[DFT (PBEsol)] Ca2N (space group R-3m, rhombohedral): a = 3.562 Å, lattice parameter c = 19.04 Å, density = 2.242 g/cm³, average nearest-neighbor distance ⟨dNN⟩ = 2.405 Å, minimum distance between any two atoms = 2.405 Å; vs experiment: a = 3.62 Å
[r2SCAN meta-GGA] N3Nb2Ta4 (space group C2/m, monoclinic): a = 5.289 Å, b-axis length = 9.197 Å, lattice parameter c = 4.950 Å, β (conventional cell) = 90.15 °
[r2SCAN meta-GGA] TiTaRu2 (space group P4/mmm): a = 3.104 Å, lattice parameter c = 6.261 Å
[DFT (PBE)] HgIn (space group R-3m, rhombohedral): a = 3.682 Å, lattice parameter c = 13.97 Å; vs experiment: a = 3.592, c = 13.072 Å (diffraction)
[DFT (PBE)] high-temperature tetragonal NbO5P: a = 6.481 Å, lattice parameter c = 4.193 Å
[r2SCAN meta-GGA] bcc Ta, hafnium on a lattice site, 3.12% Hf: a = 3.315 Å, average distance from the dopant site to its 8 nearest neighbors = 2.918 Å, change in average atomic volume = 0.629 %
[DFT (PBEsol)] beta-Mg2O7P2, germanium at the phosphorus position, 25% Ge: a = 6.575 Å, b-axis length = 8.302 Å, lattice parameter c = 4.641 Å, change in average atomic volume = 4.386 %
[DFT (PBEsol)] MoSe4W, phosphorus at the selenium position (next to 2 Mo and 1 W) in a sheet, 1 in 24: a = 3.263 Å, b-axis length = 5.654 Å, vertical height h between the lowest and highest atoms = 3.412 Å, average distance from the dopant site to its 3 nearest neighbors = 2.438 Å, ΔA_atom/A_atom = -0.388 %
[DFT (PBE)] GeSi7W4 (space group Amm2, orthorhombic): a = 3.246 Å, b-axis length = 6.495 Å, lattice parameter c = 15.85 Å
[DFT (PBE)] Hf3SSe2Te3, 2D form: a = 3.846 Å, b-axis length = 19.98 Å, vertical height h between the lowest and highest atoms = 3.396 Å
[DFT (PBE)] CdMg4O5 (space group I4/m, tetragonal), boron at the cadmium position, 1 in 4: a = 7.044 Å, lattice parameter c = 4.241 Å, average distance from the dopant site to its 6 nearest neighbors = 2.033 Å, change in average atomic volume = -0.038 %
[r2SCAN meta-GGA] Ge4Si5Sn3 (space group P3m1, trigonal): a = 4.085 Å, lattice parameter c = 20.30 Å
[DFT-LDA] LiNO3 (space group R-3c, rhombohedral): a = 4.590 Å, lattice parameter c = 14.32 Å, density = 2.629 g/cm³, average nearest-neighbor distance ⟨dNN⟩ = 1.409 Å, average O nearest-neighbor distance = 1.244 Å; vs experiment: a = 4.692, c = 15.215 Å (single crystal, single-crystal X-ray diffraction), density 2310 kg/m³ (solid near melting temperature)
[DFT (PBEsol)] Cu2InGaO4 (space group P-3m1), Ge substituting for In, 1 in 4: a = 3.104 Å, lattice parameter c = 11.52 Å, average distance from the dopant site to its 6 nearest neighbors = 1.945 Å, change in average atomic volume = -1.512 %
[r²SCAN+D3(BJ)] S2Se2TaW (space group P3m1, trigonal): a = 3.310 Å, lattice parameter c = 12.65 Å
[DFT (PBE)] RhCo (space group P-6m2): a = 2.658 Å, lattice parameter c = 4.203 Å
[DFT (PBE)] monoclinic BiO4Sb (space group C2/c, monoclinic): a = 12.16 Å, b-axis length = 4.971 Å, lattice parameter c = 5.645 Å, β (conventional cell) = 103.6 °; vs experiment: b = 4.878 Å (single crystal, single-crystal XRD, on the paper's own axes)
[r2SCAN meta-GGA] Ba3N (space group P-31m, trigonal): a = 7.760 Å, lattice parameter c = 7.029 Å
[rev-vdW-DF2] AsPSiZn (space group R3m, rhombohedral), indium at the zinc position, 1 in 7: a = 3.931 Å, lattice parameter c = 19.01 Å, average distance from the dopant site to its 4 nearest neighbors = 2.561 Å, change in average atomic volume = 2.588 %
[DFT (PBE)] BiNbO4 (space group P2/c), Ta substituting for Nb, 1 in 4: a = 5.293 Å, b-axis length = 5.746 Å, lattice parameter c = 5.413 Å, average distance from the dopant site to its 6 nearest neighbors = 2.024 Å, change in average atomic volume = 0.375 %
[DFT (PBEsol)] CaCd2P2 (space group P-3m1, trigonal), antimony at the calcium position, 1 in 6: a = 4.263 Å, lattice parameter c = 6.906 Å, average distance from the dopant site to its 6 nearest neighbors = 2.887 Å, change in average atomic volume = 0.155 %
[r2SCAN meta-GGA] hP12-B2W, aluminum at the boron position (site 3 of 3), 12.5% Al: a = 3.002 Å, lattice parameter c = 15.69 Å, average distance from the dopant site to its 3 nearest neighbors = 2.145 Å, change in average atomic volume = 11.47 %
[rev-vdW-DF2] GeS4Sb2 (space group R3m, rhombohedral), selenium at the sulfur position (site 2 of 4), 1 in 16: a = 3.876 Å, lattice parameter c = 37.71 Å, average distance from the dopant site to its 3 nearest neighbors = 2.785 Å, change in average atomic volume = 0.748 %
[DFT (PBEsol)] NbP2Ta (space group Imm2, orthorhombic), silicon at the phosphorus position (next to 4 Nb and 2 Ta), 1 in 18: a = 3.304 Å, b-axis length = 3.337 Å, lattice parameter c = 11.29 Å, average distance from the dopant site to its 6 nearest neighbors = 2.555 Å, change in average atomic volume = 0.369 %